| formula | space group | method | volume [Å³/atom] | measured |
|---|---|---|---|---|
| monoclinic ThSiO4 | P2_1/c, no. 14 | r²SCAN | 12 | volume = 12.38 Å³/atom (diffraction) |
| TaAl2 | I41/amd | r²SCAN | 16 | - |
| chalcopyrite ZnSiAs2 | I-42d, no. 122 | r²SCAN | 21 | - |
| tetragonal NiTaO4 | I4_1md, no. 109 | r²SCAN | 11 | - |
| trigonal Sr3ZnNb2O9 | P-3m1, no. 164 | r²SCAN | 13 | - |
| cubic Tb3Al | Pm-3m, no. 221 | r²SCAN | 27 | - |
| tetragonal EuIr2As2 | P4/nmm, no. 129 | r²SCAN | 18 | - |
| rhombohedral Sc4C2S | R-3m, no. 166 | r²SCAN | 16 | - |